First-principles data

| formula | space group | system | experiment | theory | remark | result |
|---|---|---|---|---|---|---|
| Ti3Pb | Pm-3m | - | - | AM05 | - | DOS within ~0.2 eV of E_F 1.574 states/eV per atom; ⟨v_F⟩ 1.886 10⁵ m/s |
| CsO2I | C2/c | - | - | MACE-MPA-0 (machine-learned potential) | - | ΔH_f -0.98 eV per atom |
| Ti2Ir3Ni2Al3 | P4mm | - | - | DFT-PBEsol | - | DOS within ~0.2 eV of E_F 0.667 states/eV per atom |
| Lu2TeS | R-3m | - | - | DFT-PBEsol | - | C13 64.41 GPa; C33 143.0 GPa; C44 66.15 GPa; polycrystalline Poisson's ratio ν (Hill average) 0.309; longitudinal sound speed in the polycrystalline material 3.816 km/s; transverse sound velocity v_t of the polycrystalline aggregate 2.005 km/s |
| GeS2 | P42/nmc | +2% uniaxial strain along [001] | - | r2SCAN0 | - | calculated min. direct gap 3.604 eV |
| Ta2MoWSi2C6 | Cm | +2.4% biaxial strain in the (001) plane, other dimensions held | - | vdW-DF-cx | - | DOS within ~0.4 eV of E_F 0.445 states/eV per atom |
| CdZn6Se7 | R3m | +0.75% (0001) biaxial strain | - | DFT-HSE06 | - | cell volume per atom 24.2 Å^3/atom |
| LuNiIn2 | Cmcm | under biaxial strain of +2.4% in the (001) plane, other dimensions fixed | - | DFT-PBEsol | - | DOS within ~0.2 eV of E_F 0.424 states/eV per atom; strain energy 13.22 meV/atom; ⟨σ_∥⟩ (tension positive) 4.433 GPa |
| Zr2RhNiCu2In2 | P-4m2 | - | - | DFT (LDA) | - | DOS within ~0.2 eV of E_F 0.644 states/eV per atom |
| TlSrF3 | Pm-3m | - | - | MS1 | - | median optical transition energy 8.390 eV |
| Pb4CdS2Se3 | R-3m | same cell size and shape as Pb4MgS2Se3 | - | PET-OMat-S (machine-learned potential) | - | K_0 56 GPa |
| MnRh2Ga | Fm-3m | spins parallel | - | DFT-PBEsol | - | a-axis lattice constant 5.971 angstrom; density 10.31 g/cm^3; mean nearest-neighbor separation 2.585 angstrom |
| CaMnO2 | Pmmn | at 2 GPa | - | AM05 | - | magnetic moment per atom 1.25 Bohr magnetons per atom |
| Ti4CoNi8Al3 | P4/mmm | pressure: 8 GPa | - | HSEsol | - | DOS within ~0.4 eV of E_F 0.396 states/eV per atom; spin polarization ratio near the Fermi energy 30.02 %; maximum local spin moment 2.042 Bohr magnetons |
| Cd2Sn2PSb3 | C2 | -1.2% biaxial strain in the (001) plane | - | DFT-r2SCAN | - | strain energy 2.403 meV/atom; ⟨σ_∥⟩ (tension positive) -0.935 GPa |
| MgMoN2 | P63/mmc | +1% uniaxial deformation along [11-20] | unstrained MgMoN2 (P63/mmc): volume = 9.68 Å³/atom (298 K, diffraction) | DFT-PBEsol | - | cell volume per atom 9.6 Å^3/atom |
| YN2 | Fm-3m | - | - | PBEsol+SOC | - | DOS within ~0.2 eV of E_F 1.173 states/eV per atom |
| Zr3TiC2Sn2 | P3m1 | +1.2% uniaxial deformation along [11-20] | - | DFT-PBEsol | - | DOS within ~0.2 eV of E_F 0.428 states/eV per atom; strain energy 1.377 meV/atom; uniaxial stress σ (positive in tension) 2.166 GPa |
| C14H14N4O6 | P-1 | - | - | HSE03 | - | calculated min. direct gap 3.250 eV |
| Ni2AgCu6Sn3 | Imm2 | pressure: 20 GPa | - | DFT-PBEsol | - | DOS within ~0.4 eV of E_F 0.350 states/eV per atom |
| GaAl2B2As5 | R3m | - | - | DFT-r2SCAN | - | density 4.494 g/cm^3; mean nearest-neighbor separation 2.234 angstrom; a-axis lattice constant 3.764 angstrom; length of lattice vector c 46.98 angstrom; average distance from the Ga site to its 4 nearest neighbors 2.389 angstrom |
| C10H10Cl2ZnN6O2 | P-1 | same cell size and shape as C10H10Cl2HgN6O2 | - | rVV10 | doubtful | m_e* 4.96 mₑ |
| Mn2Pd12BiSb | I4/mmm | spin polarization neglected | - | MS0 | doubtful: it includes the strain energy of another functional's geometry | energy relative to the FM-initialized state 2546 meV per Mn atom |
| RbCrS2O8 | P-3 | - | - | PBEsol+SOC | - | maximum local spin moment 2.770 Bohr magnetons; maximum magnitude of the site-projected orbital moment 0.040 Bohr magnetons |
| RhCu7 | P-6m2 | pressure: 5 GPa | - | DFT-r2SCAN | - | a-axis lattice constant 4.025 angstrom; length of lattice vector c 7.201 angstrom; density 9.001 g/cm^3; mean nearest-neighbor separation 2.336 angstrom; minimum distance from Cu to its nearest neighbors 2.324 angstrom; longest center-to-vertex distance in the Cu coordination polyhedron 2.630 angstrom |
| FeCo7 | P4/mmm | - | - | DFT-r2SCAN | - | magnetic moment per atom 1.93 Bohr magnetons per atom |
| C12O12Ru4S4 | I-43m | at 3 GPa | - | rVV10 | - | cell volume per atom 14.3 Å^3/atom |
| Nb10PdPt | C2/m | - | - | DFT-PBEsol | - | K_0 200 GPa |
| Co2ZnSn4 | R-3m | - | - | DFT-r2SCAN | - | cell volume per atom 19.1 Å^3/atom |
| stannite Cu2ZnGeS4 | - | - | band gap = 2.25 eV (stannite, 300 K, direct) | SCAN | - | calculated bandgap energy 0.75 eV |
| HgV2O6 | Amm2 | - | HgV2O6 (Pbca): volume = 11.69 Å³/atom (293 K, diffraction) | MACE-MPA-0+D3(BJ) (machine-learned potential) | - | cell volume per atom 18.6 Å^3/atom |
| C6H5NO2 | P-1 | pressure: 2 GPa | - | rVV10 | doubtful: two programs disagree under rVV10 | calculated bandgap energy 2.97 eV |